Simulation summary

Q: What does r2SCAN+rVV10 give for HoAgBi<sub>2</sub> (P4/nmm, #129)?
A: The volume is 25.5 Å³/atom.

Task: estimate the r²SCAN result for Ta<sub>5</sub>W<sub>3</sub> (R-3m, #166) (spin-restricted).
Answer: volume 17.1 Å³/atom

Task: estimate the r²SCAN result for Au<sub>4</sub>Ga<sub>3</sub>Sb<sub>3</sub> (P3m1, #156).
Answer: volume 22.1 Å³/atom

Q: What does B3LYP give for Ca<sub>3</sub>MgZr<sub>4</sub>(AsO<sub>4</sub>)<sub>8</sub> (I-42m, #121)?
A: The volume is 12.4 Å³/atom.

Task: estimate the r²SCAN result for Hf<sub>2</sub>Ni<sub>3</sub>Al<sub>5</sub> (Fm-3m, #225).
Answer: volume 14.8 Å³/atom

Task: estimate the r²SCAN result for LiGeTe<sub>2</sub> (P-1, #2).
Answer: volume 29.3 Å³/atom

Q: What does r²SCAN give for YTa3N6 (P21/m)?
A: The volume is 11.3 Å³/atom.

Q: What does r2SCAN+rVV10 give for Cd<sub>3</sub>BeS<sub>4</sub> (I-42m, #121)?
A: The volume is 21.8 Å³/atom.

Q: What does r²SCAN give for Fe6 Ge6 Ho1 (Cmcm)?
A: The volume is 14.2 Å³/atom.

Task: estimate the r²SCAN result for Fe<sub>7</sub>Al (P4/mmm, #123).
Answer: volume 12.1 Å³/atom

Q: What does r2SCAN+rVV10 give for calcite-type indium borate (R-3c, #167)?
A: The volume is 10.4 Å³/atom.
Experimentally, InBO3 (R-3c) has a volume of 10.36 Å³/atom (296 K, diffraction).

Q: What does r2SCANh give for Be2Ge2AsP3 (C2)?
A: The volume is 17.9 Å³/atom.

Q: What does r2SCAN+rVV10 give for MgIrB (P6<sub>2</sub>22, #180)?
A: The volume is 12.5 Å³/atom.

Task: estimate the r2SCAN+rVV10 result for CsFeAs (P4/nmm, #129).
Answer: volume 34.0 Å³/atom

Task: estimate the r²SCAN result for Hf2Rh (I4/mmm).
Answer: volume 18.5 Å³/atom

Task: estimate the r²SCAN result for Mo<sub>2</sub>Zn<sub>9</sub>Ga<sub>3</sub> (P-3m1, #164).
Answer: volume 15.8 Å³/atom

Task: estimate the r²SCAN result for Er<sub>3</sub>InS<sub>6</sub> (Cmc2<sub>1</sub>, #36).
Answer: volume 22.9 Å³/atom

Q: What does HSE06 give for LiLa2MoO6 (P21/c)?
A: The volume is 12.6 Å³/atom.
In the lab, it shows a volume of 12.54 Å³/atom (295 K, diffraction).

Task: estimate the r2SCAN+rVV10 result for CdIn<sub>4</sub>P<sub>4</sub>Se (R3m, #160).
Answer: volume 26.0 Å³/atom

Task: estimate the r²SCAN result for Sr<sub>6</sub>Ca<sub>7</sub> (R-3m, #166).
Answer: volume 50.6 Å³/atom

Q: What does r²SCAN give for LaMg<sub>2</sub>Pd (Cmcm, #63)?
A: The volume is 23.8 Å³/atom.

Q: What does r²SCAN give for TiMo<sub>5</sub> (C2/m, #12)?
A: The volume is 15.6 Å³/atom.

Task: estimate the r²SCAN result for Er<sub>3</sub>Zn<sub>7</sub>Ga<sub>4</sub> (C2/m, #12).
Answer: volume 17.3 Å³/atom

Task: estimate the r2SCAN+rVV10 result for V<sub>3</sub>GeC (Cmcm, #63).
Answer: volume 11.8 Å³/atom